* 2H-NbSe2 (P63/mmc), -1% uniaxial strain along [11-20]: vdW-DF3-opt1 cell volume per atom 22 Å³/atom [lab value: unstrained NbSe2 (P63/mmc): volume = 21.44 Å³/atom (diffraction)]
* gamma-MgH2 (Pbcn): TM cell volume per atom 10 Å³/atom [lab value: MgH2 (P42/mnm): volume = 10.27 Å³/atom (diffraction)]
* Mn2WB4 (Immm, #71), biaxially strained by +4.5% in the (010) plane: MACE-MPA-0 (machine-learned potential) cell volume per atom 9 Å³/atom
* In3Ni2 (P-3m1, #164), under uniaxial strain of +0.75% in the [11-20] direction: r2SCAN meta-GGA cell volume per atom 18 Å³/atom [lab value: unstrained In3Ni2 (P-3m1): volume = 17.65 Å³/atom (diffraction)]